PET-OMat-S (machine-learned potential) run on AgCuSn [F-43m] finished: bulk modulus = 78 GPa
PBEsol run on RhCuTi2 [P4/mmm] finished: bulk modulus = 176 GPa
PBEsol run on B3 magnesium selenide finished: bulk modulus = 48 GPa [expt.: MgSe (Fm-3m): bulk modulus 62.8 GPa (powder, energy-dispersive X-ray diffraction under pressure)]
LDA run on B2 PdIn finished: bulk modulus = 150 GPa